According to HSE06@PBE, Si substituting for Hf in monoclinic HfO2 (P21/c) (1 in 8) has a calculated width of the largest electronic gap close to E_F of 5.990 eV and a calculated ε(lowest unoccupied) − ε(highest occupied) of 5.990 eV. In experiments on undoped HfO2 (monoclinic, P21/c), the band gap is 5.7 eV.
At the DFT (r2SCAN) level, a Ti dopant on a Hf site (TiHf) (site 1 of 3) in Hf₃SSe₅ (P3m1, No. 156) (1 out of 12) shows a calculated width of the largest electronic gap close to E_F of 0.389 eV and a calculated ε(lowest unoccupied) − ε(highest occupied) of 0.389 eV.
At the WC level, a Si dopant on a Sb site (SiSb) in a sheet of BiSbTe₃ (+0.8% in-plane biaxial strain, 25% Si doping) (remark: doubtful: the moment doesn't fit the electron count, so bands are partly filled on this k-mesh) shows a calculated width of the largest electronic gap close to E_F of 0.265 eV and a calculated ε(lowest unoccupied) − ε(highest occupied) of 0.000 eV.
According to PBE+D3(BJ), a neutral missing S atom (VS) (site 3 of 4) in WMo₃S₄Se₄ (Cm, No. 8) (calculated in a cell of 24 atoms) has a calculated width of the largest electronic gap close to E_F of 0.268 eV and a calculated ε(lowest unoccupied) − ε(highest occupied) of 0.268 eV.
At the DFT-PBE level, a Se dopant on an I site (SeI) in a sheet of HfNI (hafnium nitride iodide) (1 out of 8) shows a calculated width of the largest electronic gap close to E_F of 0.945 eV and a calculated ε(lowest unoccupied) − ε(highest occupied) of 0.000 eV.
At the HSE06+D3(BJ) level, MgZn5S4Te2 (P3m1) shows a calculated width of the largest electronic gap close to E_F of 1.191 eV and a calculated ε(lowest unoccupied) − ε(highest occupied) of 1.191 eV.
At the hybrid DFT (HSE06) level, a neutral missing Cl atom (VCl) (21-fold site) in Ba₂BiSbO₄Cl₂ (Amm2, No. 38) (calculated in a cell of 30 atoms) shows a calculated width of the largest electronic gap close to E_F of 2.911 eV, a calculated ε(lowest unoccupied) − ε(highest occupied) of 0.692 eV, a total spin moment m_s of the cell of 1 μ_B and a largest single-site spin moment (m_max) of 0.016 μ_B.
At the HSE06@PBE level, rutile MgF2 (P42/mnm) shows a calculated width of the largest electronic gap close to E_F of 9.282 eV and a calculated ε(lowest unoccupied) − ε(highest occupied) of 9.282 eV. In the lab, it shows a band gap of 12.2 eV.
According to DFT-PBE, γ-trigermanium tetranitride (Fd-3m, No. 227) has a calculated width of the largest electronic gap close to E_F of 1.888 eV and a calculated ε(lowest unoccupied) − ε(highest occupied) of 1.888 eV.
At the DFT-PBEsol level, the neutral Si self-interstitial (Siᵢ) in β-trisilicon tetranitride (calculated in a cell of 28 atoms) shows a calculated width of the largest electronic gap close to E_F of 1.826 eV and a calculated ε(lowest unoccupied) − ε(highest occupied) of 0.931 eV. As measured, undoped Si3N4 (amorphous) has a band gap of 5.0 eV (approximate value).
According to HSE06@PBE, cubic zinc monosulfide has a calculated width of the largest electronic gap close to E_F of 3.310 eV and a calculated ε(lowest unoccupied) − ε(highest occupied) of 3.310 eV. Experiment gives ZnS (F-43m) a band gap of 3.8 eV (sphalerite, p-type).
According to r2SCAN0, a Cu dopant on a Cd site (CuCd) (next to 1 S and 3 Se) in Cd₂SSe (P3m1, No. 156) (1 out of 18) (remark: doubtful) has a calculated width of the largest electronic gap close to E_F of 1.630 eV.
At the HSE06@PBE level, GeSiO₄ (Cmmm, No. 65) shows a calculated width of the largest electronic gap close to E_F of 4.648 eV and a calculated ε(lowest unoccupied) − ε(highest occupied) of 4.648 eV.
At the DFT-PBEsol level, a Se dopant on an As site (SeAs) in AgAlAs₂P₂ (C2, No. 5) (1 out of 8) shows a calculated width of the largest electronic gap close to E_F of 0.435 eV and a calculated ε(lowest unoccupied) − ε(highest occupied) of 0.000 eV.
At the DFT-PBE level, neutral interstitial H (Hᵢ) in AgTaO₃ (silver tantalate) (R-3c, No. 167) (calculated in a cell of 30 atoms) shows a calculated width of the largest electronic gap close to E_F of 2.052 eV and a calculated ε(lowest unoccupied) − ε(highest occupied) of 0.000 eV.
According to DFT-PBE, Ti substituting for Y in YScF6 (Fm-3m) (1 in 4) has a calculated width of the largest electronic gap close to E_F of 5.142 eV and a calculated ε(lowest unoccupied) − ε(highest occupied) of 0.117 eV.
At the DFT-PBE level, CdInAlO₄ (R3m, No. 160) shows a calculated width of the largest electronic gap close to E_F of 0.930 eV and a calculated ε(lowest unoccupied) − ε(highest occupied) of 0.930 eV.
According to hybrid DFT (HSE06), the neutral Hg self-interstitial (Hgᵢ) in Hg₃Zn₃Se₃Te₂S (P31m, No. 157) (calculated in a cell of 36 atoms) has a calculated width of the largest electronic gap close to E_F of 0.700 eV and a calculated ε(lowest unoccupied) − ε(highest occupied) of 0.700 eV.
According to HSE03, GaAl₅N₆ (P3m1, No. 156) has a calculated width of the largest electronic gap close to E_F of 4.557 eV and a calculated ε(lowest unoccupied) − ε(highest occupied) of 4.557 eV.
At the rSCAN level, a neutral Cd interstitial in Cd4SSe2Te (Pm) (under -1% of biaxial strain in the (001) plane (on the ordered crystal's own axes), 32-atom cell) shows a calculated width of the largest electronic gap close to E_F of 0.389 eV and a calculated ε(lowest unoccupied) − ε(highest occupied) of 0.389 eV.
At the PBE0 level, a neutral missing Sc atom (VSc) (site 1 of 2) in Sc₃Al₂N₅ (R-3m, No. 166) (calculated in a cell of 40 atoms) (remark: doubtful: the moment doesn't fit the electron count, so bands are partly filled on this k-mesh) shows a calculated width of the largest electronic gap close to E_F of 1.652 eV, a calculated ε(lowest unoccupied) − ε(highest occupied) of 0.000 eV, a total spin moment m_s of the cell of 1.25 μ_B and a largest single-site spin moment (m_max) of 0.248 μ_B.
According to DFT-PBEsol, a Cl dopant on a S site (ClS) (site 2 of 7) in Hf₄S₇O (P1, No. 1) (x_Cl = 14.3%) has a calculated width of the largest electronic gap close to E_F of 1.052 eV and a calculated ε(lowest unoccupied) − ε(highest occupied) of 0.000 eV.
At the PBE0@PBE level, trigonal lithium metaniobate shows a calculated width of the largest electronic gap close to E_F of 6.165 eV and a calculated ε(lowest unoccupied) − ε(highest occupied) of 6.165 eV. As measured, it has a band gap of 4.2 eV (trigonal, single crystal).
At the optB88-vdW level, Si substituting for Ga (site 2 of 2) in GaAlAs2 (P1) (1 in 8) shows a calculated width of the largest electronic gap close to E_F of 0.981 eV and a calculated ε(lowest unoccupied) − ε(highest occupied) of 0.000 eV.
At the PBE0 level, neutral antisite Na on the La sublattice (NaLa) in NaLaZr₂O₆ (Imm2, No. 44) (calculated in a cell of 40 atoms) shows a calculated width of the largest electronic gap close to E_F of 4.408 eV, a calculated ε(lowest unoccupied) − ε(highest occupied) of 1.477 eV, a total spin moment m_s of the cell of 2 μ_B and a largest single-site spin moment (m_max) of 0.671 μ_B.
At the TPSS level, Al₄TeSeS₂ (P3m1, No. 156) shows a calculated width of the largest electronic gap close to E_F of 0.441 eV and a calculated ε(lowest unoccupied) − ε(highest occupied) of 0.441 eV.
According to GFN1-xTB (tight binding), substitutional B (BC) in C (carbon) (Fd-3m, No. 227) (1 out of 32) has a calculated width of the largest electronic gap close to E_F of 5.910 eV and a calculated ε(lowest unoccupied) − ε(highest occupied) of 0.000 eV. Experiment gives undoped C (diamond, Fd-3m) a band gap of 5.5 eV (300 K).
According to DFT-PBE, a Sn dopant on an Al site (SnAl) in GaAlO₃ (R32, No. 155) (1 out of 8) has a calculated width of the largest electronic gap close to E_F of 2.874 eV and a calculated ε(lowest unoccupied) − ε(highest occupied) of 0.000 eV. In experiments on GaAlO3 (alloy, R-3c), the band gap is 6.45 eV (film, XPS energy-loss onset).
At the DFT-PBE level, the neutral Li self-interstitial (Liᵢ) in ilmenite-type lithium metatantalate (R-3, No. 148) (calculated in a cell of 40 atoms) shows a calculated width of the largest electronic gap close to E_F of 4.200 eV and a calculated ε(lowest unoccupied) − ε(highest occupied) of 0.000 eV. Measurements on undoped LiTaO3 (R3c) find an optical gap of 4.64 eV (single crystal, optical absorption).
According to HSE06@PBE, a neutral missing Ga atom (VGa) (site 3 of 3) in InGa₃AlN₅ (Cm, No. 8) (calculated in a cell of 30 atoms) has a calculated width of the largest electronic gap close to E_F of 0.662 eV, a calculated ε(lowest unoccupied) − ε(highest occupied) of 0.560 eV, a total spin moment m_s of the cell of 3 μ_B and a largest single-site spin moment (m_max) of 0.244 μ_B.
At the AM05 level, neutral antisite Li on the Na sublattice (LiNa) in NaLiTa₂O₆ (R3, No. 146) (calculated in a cell of 40 atoms) shows a calculated width of the largest electronic gap close to E_F of 3.336 eV and a calculated ε(lowest unoccupied) − ε(highest occupied) of 3.336 eV.
At the DFT-PBE level, the neutral O self-interstitial (Oᵢ) in HfTiO₄ (hafnium titanate) (P2₁, No. 4) (calculated in a cell of 24 atoms) shows a calculated width of the largest electronic gap close to E_F of 2.444 eV and a calculated ε(lowest unoccupied) − ε(highest occupied) of 2.444 eV. In the lab, HfTiO4 (orthorhombic, Pbcn) shows an optical gap of 3.42 eV (film, annealed, indirect allowed transition, XPS Hf:Ti 0.38:0.62, optical absorption).